* Si8Ta3Ti in C222, no. 21, -1.2% uniaxial strain along [010]: r²SCAN average DOS within approximately ±0.4 eV of the Fermi level 0.276 states/eV per atom, ΔE vs. the undeformed cell 2.049 meV/atom, tension-positive uniaxial stress -4.033 GPa
* Bi12LaMn4 in Im-3, no. 204: PBE net spin moment 0.72 Bohr magnetons per atom
* ordered Ga0.5Al0.5N in P3m1, no. 156, +0.5% biaxial strain in the (0001) plane: PBEsol length of lattice vector a 3.162 Å, cell parameter along the c axis 5.083 Å, volumetric mass density 4.706 g/cm3, nearest-neighbor distance averaged over all atoms 1.913 Å, minimum first-shell coordination distance d_min of Al 1.900 Å, maximum first-shell Al–neighbour separation r_max 1.912 Å
* zinc blende NV: PBEsol atomic volume 10.5 Å³ per atom; vs experiment: NV (Fm-3m): volume = 8.82 Å³/atom (293 K, diffraction)
* Co4GeNi in P-6m2, no. 187, at 5 GPa: PBEsol atomic volume 10.7 Å³ per atom
* S in P3121, no. 152: LDA elastic tensor component C33 136.3 GPa, elastic tensor component C44 23.98 GPa, isotropic Poisson ratio (VRH) 0.286; vs experiment: S (amorphous, glassy): Poisson's ratio = 0.379 (273 K)
* GeO6Ti2 in C2, no. 5: PBEsol (remark: doubtful) electron band mass 1.83 m₀
* AuCr2GaO4 in C2/m, +1% biaxial strain in the (001) plane: PBEsol (remark: not the ground state) atomic volume 11.6 Å³ per atom
* AgCu2Al in F-43m, at 1.5 GPa: PBE atomic volume 13.9 Å³ per atom
* ordered In2S1.5Te1.5 in C2/m, no. 12: r2SCAN+rVV10 length of lattice vector a 19.98 Å, b-axis lattice constant 3.965 Å, cell parameter along the c axis 7.062 Å, volumetric mass density 5.599 g/cm3, nearest-neighbor distance averaged over all atoms 2.667 Å, interaxial angle β in the conventional cell 95.91 degrees
* Se2V, 2D sheet: PBEsol (remark: doubtful: the gap is so narrow that the bands may be crossed or inverted) theoretical band-gap energy 0.08 eV
* rock-salt YBi in Fm-3m: r²SCAN (remark: without LO-TO splitting) highest Γ-point phonon frequency 138 cm⁻¹